* MnP-type PdSi, (010) surface, 8.7 Å thick layer: PBEsol work function 4.75 eV
* MoN (P6₃/mmc), (112̄0) surface, 5.7 Å thick layer: vdW-DF-cx work function 4.13 eV [experiment: MoN (phase not stated): work function 5.33 eV (capacitor top electrode material)]
* Li₃Cd (Fm3̄m), (110) surface, 9.3 Å thick layer: PBEsol+D3 work function 3.34 eV
* rutile MoO₂ (P4₂/mnm), (001) surface, 8.0 Å thick layer: PBEsol work function 3.92 eV [experiment: MoO2 (P21/c): work function 5.9 eV (photoemission spectroscopy)]
* W2MoSi6 (C222), (001) surface, 6.6 Å film: WC work function 4.23 eV
* LiC₆ (P6/mmm), (101̄0) surface, 11.2 Å thick layer: PBEsol work function 5.53 eV
* TiAl (C2/m), (010) surface, 10.2 Å thick layer: r²SCAN work function 3.41 eV
* MnNiTe2 (R-3m), (11-20) surface, 7.6 Å film: PBEsol work function 4.58 eV
* WC-type NbN, (112̄0) surface, 4.4 Å thick layer: PBEsol work function 3.89 eV [experiment: NbN (phase not stated): work function 3.92 eV]
* ordered W₀.₅Mo₀.₅Si₂ (C2/m), (100) surface, 3.9 Å thick layer: PBEsol work function 4.52 eV
* 2H-TaS2 (P63/mmc), sheet, 2 layers: PBE work function 5.98 eV [experiment: TaS2 (P63/mmc): work function 5.6 eV]
* orthorhombic NiGe, (001) surface, 8.6 Å thick layer: r²SCAN work function 4.62 eV
* AlTaTe₄ (P2/m), 2D sheet, 2L: PBE+D3(BJ) work function 4.96 eV
* HfNiSi₂ (Pmn2₁), (100) surface, 7.7 Å thick layer: optB88-vdW work function 4.34 eV
* B1 HfC, (001) surface, 20.9 Å thick layer: PBEsol work function 4.17 eV [experiment: HfC (Fm-3m): work function 3.47 eV (298 K)]
* CoNiGeSi (Pmm2), (110) surface, 8.9 Å film: PBE work function 4.74 eV
* InP, (110) surface slab, t ≈ 10 Å, outermost In atoms replaced with Ga: PW91 work function 5.04 eV
* beta-NiAs₂, (001) surface, 8.9 Å thick layer: r²SCAN work function 4.96 eV
* SrCu₂Ge₂ (I4/mmm), (100) surface, 8.4 Å thick layer: optB88-vdW work function 4.06 eV
* TaRhTe₂S₂, 2D sheet: r2SCAN+rVV10 work function 4.77 eV
* VSe₂ (P3̄m1), 2D sheet, 2L: LDA (remark: not the ground state; doubtful) work function 5.33 eV [experiment: VSe2 (P-3m1): work function 5 eV (film, 1 layer, 300 K, synchrotron photoemission)]
* GaAl₆ (C2/m), (100) surface, 14.1 Å thick layer: LDA work function 4.15 eV
* TaC, (001) surface slab, t ≈ 9 Å, outermost Ta atoms replaced with Hf: PW91 work function 3.35 eV
* CaMnCoP₂ (I4̄m2), (100) surface, 5.7 Å thick layer: PW91 (remark: doubtful) work function 4.04 eV
* hcp Re (P6₃/mmc), (101̄1) surface, 10.5 Å thick layer: r²SCAN work function 5.02 eV [experiment: work function 5.25 eV ((10-11) face, clean, annealed below 800 K, first of two surface structures; flat facet may raise measured value, probe-hole field emission)]
* fluorite-type PtSn2 (Fm-3m), (111) surface, 15.1 Å film: PBE work function 4.05 eV
* rhombohedral Sb (R-3m), (0001) surface, 7.4 Å film: PBEsol work function 4.34 eV [experiment: Sb (R-3m): work function 4.56 eV (approximate, photoelectric threshold)]
* TiPt3, (111) film, about 9 Å thick: PBE work function 5.20 eV
* graphite (C) (P6₃/mmc), 2D sheet, 2L: HSE06 (remark: doubtful) work function 4.34 eV [experiment: C (graphene, P63/mmc): work function 4.34 eV (monolayer, film)]
* VS2 (P63/mmc), sheet, 4 layers: PBEsol (remark: doubtful) work function 6.07 eV
* ordered W₀.₅Mo₀.₅Te₀.₇₅Se₁.₂₅, 2D sheet: PBE (remark: doubtful) work function 4.74 eV
* Hf₂P₃I₃ (Pm), 2D sheet, 2L: PBE (remark: doubtful) work function 4.14 eV